Computed values

Task: estimate the PBEsol result for Ru3V [P63/mmc, no. 194].
Answer: cell volume per atom 13 Å^3/atom

Q: What does MACE-MPA-0 (machine-learned potential) give for Ni7Mn [Fm-3m, no. 225] (at 4 GPa)?
A: The cell volume per atom is 11 Å^3/atom.

Task: estimate the PET-OMat-S (machine-learned potential) result for NiCo2Si2 [P3m1, no. 156].
Answer: cell volume per atom 13 Å^3/atom

Q: What does PBEsol give for Al3Ir2RuSc3 [P-62m, no. 189] (-2.4% uniaxial strain along [0001])?
A: The cell volume per atom is 16 Å^3/atom.

Q: What does SevenNet-0+D3(BJ) (machine-learned potential) give for CBrN [I4mm]?
A: The cell volume per atom is 24 Å^3/atom.

Q: What does GFN1-xTB (tight binding) give for Bi2SbSe4 [Imma, no. 74] (remark: doubtful: it relaxed to a cell whose proportions differ from the given one's by over 8%)?
A: The cell volume per atom is 26 Å^3/atom.

Task: estimate the r²SCAN+D3(BJ) result for SnHf4S7Se3 [P3m1, no. 156] (+2.4% uniaxial strain along [11-20]).
Answer: cell volume per atom 24 Å^3/atom

Task: estimate the HSE06 result for Cu4Si [I4/m, no. 87] (-0.5% uniaxial strain along [110]).
Answer: cell volume per atom 12 Å^3/atom

Q: What does r²SCAN+D3(BJ) give for C8H4N2S2 [P21/c, no. 14]?
A: The cell volume per atom is 12 Å^3/atom.
When C8H4N2S2 (P21/c) is measured, the volume is 11.69 Å³/atom (153 K, diffraction).

Q: What does r2SCAN give for PdLa2As2 [P63/mmc, no. 194]?
A: The cell volume per atom is 25 Å^3/atom.

Q: What does HSE06 give for Ti7P3 [P63mc, no. 186]?
A: The cell volume per atom is 15 Å^3/atom.

Q: What does vdW-DF3-opt2 give for Mo2S3Se [R3m, no. 160]?
A: The cell volume per atom is 18 Å^3/atom.

Task: estimate the LDA+SOC result for KLaCl4 [P4/mmm].
Answer: cell volume per atom 27 Å^3/atom

Task: estimate the WC result for AgRb5As2 [R-3m, no. 166].
Answer: cell volume per atom 35 Å^3/atom

Q: What does HSE06 give for Cd2Hg3S5 [R3m] (+2.4% uniaxial strain along [1-100])?
A: The cell volume per atom is 26 Å^3/atom.

Q: What does PET-OMat-S (machine-learned potential) give for NbIr2Al [Fm-3m]?
A: The cell volume per atom is 16 Å^3/atom.